- AgRhCa₂N in P4/mmm, neutral v_Ag defect, 30-atom cell, chemical potentials of the pure elements: PET-OMAD-S (machine-learned potential) formation energy 0.37 eV
- stannite Cu2CdSnSe4 in I-42m: DFT (PBEsol) computed max. energy gap near E_F 0.435 eV, computed energy gap between occupied and unoccupied states 0.000 eV [measured: band gap 0.96 eV (tetragonal)]
- In₅Ni in I4/mcm, Pb_In defect (10-fold site), sublattice concentration 1/20: DFT (LDA) (remark: doubtful: it includes the strain energy of another functional's geometry) substitutional energy 0.55 eV
- NiEuGe₃ in I4mm, (100)-oriented surface, film 6.4 angstroms in thickness: hybrid DFT (HSE06) computed band-gap energy 0.00 eV [measured: bulk NiEuGe3 (I4mm): band gap 0 eV (metallic, no gap)]
- Zr2AuGe2 in P4/mbm, (100) surface, 10.2 Å film: rev-vdW-DF2 (remark: doubtful: it includes the strain energy of another functional's geometry) surface energy σ 1.73 J/m2
- PdNiPt₂S₈ in P1̄: r2SCAN+D3(BJ) density of states N(E) averaged over approximately E_F ± 0.4 eV 0.248 states/eV per atom, Hill-averaged shear modulus G_H 32.66 GPa, isotropic Young's modulus in the Voigt–Reuss–Hill (VRH) scheme 79.66 GPa, ΔE_mix vs. C2/m PtNiS₄ and C2/m PtPdS₄ 2.123 meV per atom, Voigt-Reuss-Hill Poisson ratio ν_VRH 0.219
- Al₆AsSb₅ in C2: DFT (LDA) electron effective mass m* 0.17 mₑ
- BaCu2Al in R-3m: HSEsol computed band-gap energy 0.00 eV
- Sc2SbS in Pmmn: hybrid DFT (HSE06) mean atomic volume 21.7 Å³ per atom
- PtWNb₆ in I4/mmm, (100)-oriented surface, film 4.6 angstroms in thickness: SOGGA electron work function 4.34 eV
- Mn₂TaSi in Fm3̄m, (110)-oriented surface, film 8.2 angstroms in thickness: DFT (PBEsol) electron work function 4.62 eV
- Zn₈AuAg₃Ti₄ in I4/mmm: SOGGA computed band-gap energy 0.00 eV
- Co2AlSi2 in P-3m1, Ti substituting for Al, 1 in 6: hybrid DFT (HSE06) density of states N(E) averaged over approximately E_F ± 0.4 eV 0.233 states/eV per atom
- Mo₂TiS₅Se in Cm: DFT (LDA) (remark: doubtful: it includes the strain energy of another functional's geometry) ΔE_f -1.07 eV per atom
- Cu₂SrGeS₄ in P3₂21, neutral S_Cu defect, 24-atom cell, chemical potentials of the pure elements: DFT (LDA) formation energy 1.19 eV
- Al₃Co₂Ti₃ in P6̄2m: EAM (force field) (remark: doubtful: it relaxed to a cell whose proportions differ from the given one's by over 8%) elastic stiffness coefficient c44 39.61 GPa, Voigt-Reuss-Hill Poisson ratio ν_VRH 0.349, longitudinal wave speed c_L in a polycrystal 5.300 km s⁻¹, v_t (polycrystal) 2.552 km s⁻¹, Θ_D (elastic) 336.9 K